With r2SCANh, we obtain for hexagonal dilithium peroxide (P63/mmc) a theoretical widest gap near the Fermi level of 3.955 eV and a theoretical gap between filled and empty levels of 3.955 eV. Experimentally, LiO (P63/mmc) has an optical gap of 3.0 eV (powder, 295 K, UV/Vis diffuse reflectance).

With BLYP, we obtain for a Si atom occupying an In lattice site in indium digermanate (Fd-3m) (1 out of 8) a theoretical widest gap near the Fermi level of 1.334 eV and a theoretical gap between filled and empty levels of 0.000 eV. In the lab, undoped In2Ge2O7 (C2/m) shows a band gap of 4.43 eV.

Calculations on ordered CdSe0.5Te0.5 (P3m1) with HSE06 yield a theoretical widest gap near the Fermi level of 1.044 eV and a theoretical gap between filled and empty levels of 1.044 eV.

With HISS, we obtain for CdSn5O6 (P1) a theoretical widest gap near the Fermi level of 1.073 eV and a theoretical gap between filled and empty levels of 1.073 eV.

With HSE06, we obtain for an I atom occupying a Te lattice site in Cu2CdGeS2Te2 (C2) (1 out of 8) a theoretical widest gap near the Fermi level of 0.581 eV and a theoretical gap between filled and empty levels of 0.000 eV.

With HSE06, we obtain for a neutral Ba vacancy (next to 5 Br and 1 Ge) in Ba4GeBr4 (C2/m) (cell size N_atoms = 27) (remark: doubtful: the moment doesn't fit the electron count, so bands are partly filled on this k-mesh) a theoretical widest gap near the Fermi level of 0.507 eV, a theoretical gap between filled and empty levels of 0.000 eV, a net spin moment of the cell of 1 μB and a largest spin moment on one atom of 0.528 μB.

With PBEsol, we obtain for an Al atom occupying a Cd lattice site in zinc-blende cadmium(II) selenide (1 out of 16) a theoretical widest gap near the Fermi level of 0.499 eV and a theoretical gap between filled and empty levels of 0.000 eV. Experimentally, undoped CdSe (zincblende, F-43m) has a band gap of 1.7 eV (300 K).

With HSEsol, we obtain for a neutral As vacancy in In3GaP3As (P3m1) (cell size N_atoms = 32) a theoretical widest gap near the Fermi level of 0.330 eV and a theoretical gap between filled and empty levels of 0.000 eV.

With PBEsol, we obtain for a neutral Cs vacancy in caesium hydride (P63/mmc) (cell size N_atoms = 36) a theoretical widest gap near the Fermi level of 2.087 eV and a theoretical gap between filled and empty levels of 0.000 eV. Experimentally, CsH (Fm-3m) has a band gap of 4.4 eV (at zero pressure).

With LDA, we obtain for a neutral Cs-on-K antisite in Cs3KCl4 (Cmmm) (32-atom cell) a theoretical widest gap near the Fermi level of 4.822 eV and a theoretical gap between filled and empty levels of 4.822 eV.

Calculations on Cd substituting for Ga (site 1 of 4) in Ga4AlP3As2 (R3m) (1 in 16) with vdW-DF-cx (remark: doubtful: the moment doesn't fit the electron count, so bands are partly filled on this k-mesh) yield a theoretical widest gap near the Fermi level of 0.954 eV and a theoretical gap between filled and empty levels of 0.000 eV.

With DD-RSH-CAM, we obtain for Li2SrAsH (Cmcm) a theoretical widest gap near the Fermi level of 2.094 eV and a theoretical gap between filled and empty levels of 2.094 eV.

With DSH, we obtain for an As atom occupying a Bi lattice site (site 1 of 2) in KNaMg2Bi2 (P4mm) (1 out of 8) a theoretical widest gap near the Fermi level of 0.860 eV and a theoretical gap between filled and empty levels of 0.860 eV.

With HISS, we obtain for a N atom occupying an O lattice site (site 3 of 4) in ordered Sn0.25Ge0.75O2 (P2/m) (1 out of 32) a theoretical widest gap near the Fermi level of 4.571 eV, a theoretical gap between filled and empty levels of 4.571 eV, a net spin moment of the cell of 1 μB and a largest spin moment on one atom of 0.759 μB.

Calculations on a P atom occupying a N lattice site (site 1 of 3) in Mg2TiSiN4 (Pmn21) (1 out of 16) with HSE06 yield a theoretical widest gap near the Fermi level of 2.634 eV and a theoretical gap between filled and empty levels of 2.634 eV.

With MS1, we obtain for a Sb atom occupying a Bi lattice site (next to 3 Cl and 3 Se) in Bi2SSeCl2 (P3m1) (1 out of 8) a theoretical widest gap near the Fermi level of 1.549 eV and a theoretical gap between filled and empty levels of 1.549 eV.

Calculations on anticotunnite dilithium oxide with mTASK yield a theoretical widest gap near the Fermi level of 10.03 eV and a theoretical gap between filled and empty levels of 10.03 eV. As measured, Li2O (Fm-3m) has a band gap of 8.0 eV.

With HSE06, we obtain for an Ag atom occupying an Y lattice site in thortveitite-type YDS (1 out of 6) a theoretical widest gap near the Fermi level of 4.280 eV, a theoretical gap between filled and empty levels of 2.042 eV, a net spin moment of the cell of 2 μB and a largest spin moment on one atom of 0.855 μB.

With AM05, we obtain for CaSn2S3 (I4/mmm) a theoretical widest gap near the Fermi level of 0.216 eV and a theoretical gap between filled and empty levels of 0.216 eV.

Calculations on MgNiO3 (R-3) with HSE06 yield a theoretical widest gap near the Fermi level of 2.988 eV and a theoretical gap between filled and empty levels of 2.988 eV.

With HSE06, we obtain for Ca substituting for Tl (next to 3 S) in Tl3SCl (C2/m) (1 in 18) a theoretical widest gap near the Fermi level of 0.708 eV and a theoretical gap between filled and empty levels of 0.000 eV.

Calculations on an In atom occupying a Hg lattice site in ordered Mg0.5Hg0.5Te (Pmn21) (1 out of 8) with HSE06 yield a theoretical widest gap near the Fermi level of 1.256 eV and a theoretical gap between filled and empty levels of 0.000 eV.

Calculations on Ga substituting for Cd in Cu2CdSnTe4 (I-42m) (1 in 4) with HSE06 yield a theoretical widest gap near the Fermi level of 0.306 eV and a theoretical gap between filled and empty levels of 0.000 eV.

Calculations on a neutral P vacancy (site 3 of 4) in In2AlP2As (Cm) (cell size N_atoms = 36) with HSE06 yield a theoretical widest gap near the Fermi level of 0.845 eV and a theoretical gap between filled and empty levels of 0.000 eV.